MgTiCu4 (space group Cmmm), on the lattice of MgTiAu4
functional: PBEsol
frequency of the lowest Γ-point optical mode (negative values denote imaginary frequencies): 21.93 cm^-1

HfZr2S4Se2 (space group No. 8)
functional: rVV10
formation energy: -1.57 eV per atom

KNa3TiS4 (space group No. 215)
functional: PBEsol
calculated Eg: 2.61 eV

TaVPt2Al2 (space group No. 115)
functional: MACE-MPA-0 (machine-learned potential)
cell volume per atom: 17.8 Å^3/atom

ErPtBi (space group F-43m), +2% biaxial strain in the (001) plane, other dimensions held
functional: r2SCAN
remark: doubtful: the differences between the cells may be largely numerical noise or rounding
N(E) within ~0.2 eV of EF: 2.253 states/eV per atom
mean carrier speed at the Fermi energy: 0.414 10⁵ m/s
spin polarization ratio near the Fermi energy: -95.58 %

LiVS3 (space group No. 8)
functional: PET-MAD-S 1.6 (machine-learned potential)
remark: without LO-TO splitting
maximum zone-center phonon frequency (no LO-TO splitting): 550 cm^-1

Nb2CdCl6 (space group C2/m)
functional: r²SCAN+D3(BJ)+SOC
formation energy: -1.37 eV per atom

BaLaAu2Sn2 (space group No. 164)
functional: WC
N(E) within ~0.2 eV of EF: 0.424 states/eV per atom

B1 MgTe
functional: TM
cell volume per atom: 25.6 Å^3/atom
experiment: MgTe (P63mc): volume = 32.42 Å³/atom (diffraction)

Co2FeZn (space group No. 123)
functional: PBEsol
magnetic moment per atom: 1.25 μB/atom

ordered InPSTe1.5Se1.5 (space group No. 1)
functional: HSE06
remark: doubtful: it includes the strain energy of another functional's geometry
energy relative to the composition-weighted average of InPSSe3 and InPSTe3 in their P1 forms: 6.708 meV/atom

SmBi2O4Cl (space group P4/mmm)
functional: HSE06
magnetic moment per atom: 0.62 μB/atom